Simulation summary

Si₂(CN₂)N₂ in Aea2; r2SCAN; ΔH_f -0.8 eV atom⁻¹
Pt₂AgB in P6̄m2; r2SCAN; ΔH_f -0.2 eV atom⁻¹
YBe2Ge2 in I4/mmm; r2SCAN; ΔH_f -0.3 eV atom⁻¹
VWP2 in P-3m1; r2SCAN; ΔH_f -0.7 eV atom⁻¹
Pb2BiNbO6 in R3; HSE06; ΔH_f -1.6 eV atom⁻¹
Rb2LiYF6 in Fm-3m; HSE06; ΔH_f -3.5 eV atom⁻¹
Cs₂PbGeBr₆ in P3̄m1; r²SCAN+rVV10; ΔH_f -1.3 eV atom⁻¹
Sc2TiN3 in Immm; r2SCAN; ΔH_f -2.1 eV atom⁻¹
YCu₂Ag₃ in P6/mmm; r2SCAN; ΔH_f -0.1 eV atom⁻¹
ThTi2O6 in P-31m; HSE06; ΔH_f -3.5 eV atom⁻¹ [expt.: ThTi2O6 (C2/m): formation enthalpy -3097 kJ/mol (298 K, oxide melt drop solution calorimetry)]
KVBr₆ in R3̄; r²SCAN+rVV10; ΔH_f -1.0 eV atom⁻¹
CsNbMoN4 in P31c; r2SCAN; ΔH_f -0.7 eV atom⁻¹
KNaRhH5 in Cm; r2SCAN; ΔH_f -0.3 eV atom⁻¹
CaSiC in Cmcm; r²SCAN+rVV10; ΔH_f -0.2 eV atom⁻¹
Na2CaHg in Pmmn; r²SCAN+rVV10; ΔH_f -0.2 eV atom⁻¹
LiIn₂Ga in P4/mmm; r2SCAN; ΔH_f -0.2 eV atom⁻¹
RhCuH₂ in P6̄m2; r2SCAN; ΔH_f 0.1 eV atom⁻¹
BaRuB in P4/nmm; PBEsol; ΔH_f -0.2 eV atom⁻¹
YBrF in P4/nmm; r²SCAN+rVV10; ΔH_f -2.7 eV atom⁻¹
Na3Li2Ge2S5 in P-1; r2SCAN; ΔH_f -1.1 eV atom⁻¹
HfPd₂ in I4/mmm; r2SCAN; ΔH_f -0.8 eV atom⁻¹
Sc₃BCF in P3̄m1; r2SCAN; ΔH_f -1.5 eV atom⁻¹
Pd₃Ge in Pbam; r2SCAN; ΔH_f -0.3 eV atom⁻¹
half-Heusler LiAuSb; r²SCAN+rVV10; ΔH_f -0.5 eV atom⁻¹